{"compound": "rhombohedral Co1 O1", "space_group": "R3m", "experimental value": "Co1 O1 (Fm-3m): formation enthalpy = -237.9 kJ/mol", "method": "rev-vdW-DF2", "remark": "not checked against measurements; has imaginary modes; open d shells are described poorly without a U", "formation energy [eV per atom]": -0.79}
{"compound": "isolated neutral Ca–As diatomic system", "system": "lowest electronic state found, spin-unrestricted", "method": "scalar-relativistic r2SCAN", "net number of unpaired spins at a separation of 1.8 Å": 1, "net number of unpaired spins at a separation of 2 Å": 1, "net number of unpaired spins at a separation of 2.2 Å": 1, "net number of unpaired spins at a separation of 2.4 Å": 1}
{"compound": "bare (100)-oriented silicon surface with asymmetric dimers in a primitive (2×2) pattern", "system": "Cl atom (in Cl2Ge; bonded to Ge, and to Si of the surface; one of 2 alike) of reacted GeCl4 (split into Cl2Ge (on Si) and 2 × Cl (on Si)), coverage 0.85 per nm²", "method": "PBEsol ΔSCF on r2SCAN+rVV10 geometries", "remark": "not checked against measurements; other products may be lower", "Cl 2p3/2 BE shift (reference: Cl attached to Ge in GeCl4 vapor) [eV]": -2.03}
{"compound": "surface step MoO2F2* + B* → MoO2F* + BF* on the (110) face of molybdenum", "method": "harmonic transition-state theory on rev-vdW-DF2", "remark": "this method missed its lab check on barriers; the barrier may be too low, as DFT didn't follow the whole path; a lower minimum lies just before the saddle", "log10 of the forward rate constant in s⁻¹ at 200 °C, per site at unit coverages": 8.3, "log10 of the forward rate constant in s⁻¹ at 300 °C, per site at unit coverages": 9.0, "log10 of the forward rate constant in s⁻¹ at 400 °C, per site at unit coverages": 9.6}